First-principles data

Q: What does PBE+U give for Mn2O6Rb3V in #2?
A: The a is 6.557 Å, the b lattice parameter is 8.046 Å and the lattice constant c is 8.661 Å.

Q: What does LDA give for PbGeSi2O8 in C2/m (remark: doubtful: it includes the strain energy of another functional's geometry)?
A: The ΔE_f is -2.2 eV atom⁻¹.

Q: What does PET-OMat-S (machine-learned potential) give for MoRuSi in #189?
A: The lowest optical-branch frequency at the BZ center (negative for an imaginary mode) is 91.56 cm⁻¹.

Task: estimate the PBEsol result for InN2Sc in #8.
Answer: ΔE_f -0.9 eV atom⁻¹

Task: estimate the PBEsol result for Ga2InO6Sc in #146 (+1.5% (0001) biaxial strain).
Answer: E_strain 5.553 meV/atom and ⟨σ_∥⟩ (tension positive) 5.649 GPa

Task: estimate the revPBE+D3(BJ) result for zinc-blende GaSb in #216.
Answer: volume per atom 28 A^3/atom

Task: estimate the PBEsol result for PbSe2Ta in #187 (under uniaxial strain of -1% in the [11-20] direction).
Answer: N(E) within ~0.2 eV of E_F 0.409 states/eV per atom, Fermi velocity averaged over the Fermi surface 5.151 10⁵ m/s, E_strain 0.791 meV/atom and applied uniaxial stress (σ > 0 for tension) -1.183 GPa

Q: What does r2SCAN give for Al2In2N5Y in #8 (remark: doubtful: it includes the strain energy of another functional's geometry)?
A: The ΔE_f is -1.0 eV atom⁻¹.

Task: estimate the r2SCAN result for w-AlN.
Answer: volume per atom 10 A^3/atom
In experiments on AlN (P63mc), the volume is 10.43 Å³/atom (diffraction).

Q: What does MACE-MPA-0 (machine-learned potential) give for GeO3Zr in #38?
A: The lowest optical-branch frequency at the BZ center (negative for an imaginary mode) is -257.5 cm⁻¹.

Q: What does PBEsol give for La4O12Zr3 in #148 (-0.5% (0001) biaxial strain)?
A: The conduction-band effective mass is 1.36 mₑ.

Q: What does PBEsol give for Al3BGa5N12Sc3 in #157 (-1% (10-10) biaxial strain)?
A: The lowest optical-branch frequency at the BZ center (negative for an imaginary mode) is 85.18 cm⁻¹.